Calculated properties

ScMoC2, (11-20) film, about 8 Å thick (on the ordered crystal's own axes), with Y for the outermost Sc by HISS (remark: doubtful) -> vacuum work function 3.03 eV
rhombohedral TiTa2NbC3 (R3m, no. 160), neutral tantalum-on-niobium antisite defect (Ta_Nb), 28-atom supercell by r²SCAN -> average displacement of first-nearest-neighbor atoms away from the defect site -0.009 Å, maximum host-atom displacement 0.014 Å
tetragonal Li2RaSiS4 (I-42m, no. 121) by PET-MAD-S 1.6 (machine-learned potential) -> lowest Γ-point phonon frequency excluding acoustic modes (imaginary reported as negative) 63.99 cm^-1
VW2GeSi5 (I4mm), neutral Si-on-Ge antisite, 36-atom cell, from the pure elements by HSE (remark: doubtful: it includes the strain energy of another functional's geometry) -> ΔE_f -0.53 eV
orthorhombic Pb4S3Se (Fmm2, no. 42), neutral selenium-on-lead antisite defect (Se_Pb) (next to 4 S and 2 Se), 32-atom cell, chemical potentials of the pure elements by HSE (remark: doubtful: it includes the strain energy of another functional's geometry) -> ΔE_f 2.84 eV
Ba3In3Ga2 (P63/mmc), neutral Ga vacancy, 32-atom cell, from the pure elements by HSE (remark: doubtful: it includes the strain energy of another functional's geometry) -> ΔE_f 1.14 eV
tetragonal SrRhCoSi2 (I-4m2, no. 119), silicon-site tin (Sn_Si), 1 in every 10 substituted by r²SCAN -> density of states N(E) averaged over approximately E_F ± 0.4 eV 0.397 states/eV per atom
monoclinic Mg2Cd2S3Se (Cm, no. 8) by MGGAC -> computed largest energy gap near the Fermi level 2.979 eV, computed HOMO-LUMO gap 2.979 eV
La4PtPd3 (Pmm2), neutral Pd-on-Pt antisite, 32-atom cell, from the pure elements by r2SCAN+D3(BJ)-ATM+SOC (remark: doubtful: it includes the strain energy of another functional's geometry) -> ΔE_f 0.79 eV
monoclinic CaY2Cu2Al7 (C2/m, no. 12), neutral carbon at an interstitial site (C_i), 36-atom supercell by SG4 -> density of states N(E) averaged over approximately E_F ± 0.4 eV 0.363 states/eV per atom
NiTa2O6 (P42/mnm) by HLE16 -> maximum spin magnetic moment on a single atom 1.523 Bohr magnetons [observed: ordered moment 1.93 μB (for Ni, at 2 K, by neutron diffraction, on a powder)]
tetragonal Y2PdGa7 (P-4m2, no. 115), gallium-site cadmium (Cd_Ga) (site 2 of 5), 1 in every 28 substituted by GGA-PBEsol -> substitutional energy 0.07 eV
orthorhombic Zr4N3O (Cmmm, no. 65) by SevenNet-0 (machine-learned potential) -> bulk modulus K 248 GPa
trigonal Mg2Zr4CN (P-3m1, no. 164), neutral nitrogen-on-carbon antisite defect (N_C), 32-atom supercell by TM -> density of states N(E) averaged over approximately E_F ± 0.4 eV 0.650 states/eV per atom
hexagonal Ti3Ta3GeSi2 (P-62m, no. 189) by PET-MAD-S 1.6 (machine-learned potential) -> ΔE_f -0.62 eV per atom
Ru3RhAl4 (I4/mmm), (100) surface, 10.5 Å film by r²SCAN -> mean nearest-neighbour distance 2.559 Å, film thickness measured between the outermost atomic centers 8.370 Å, shortest interatomic distance d_min 2.548 Å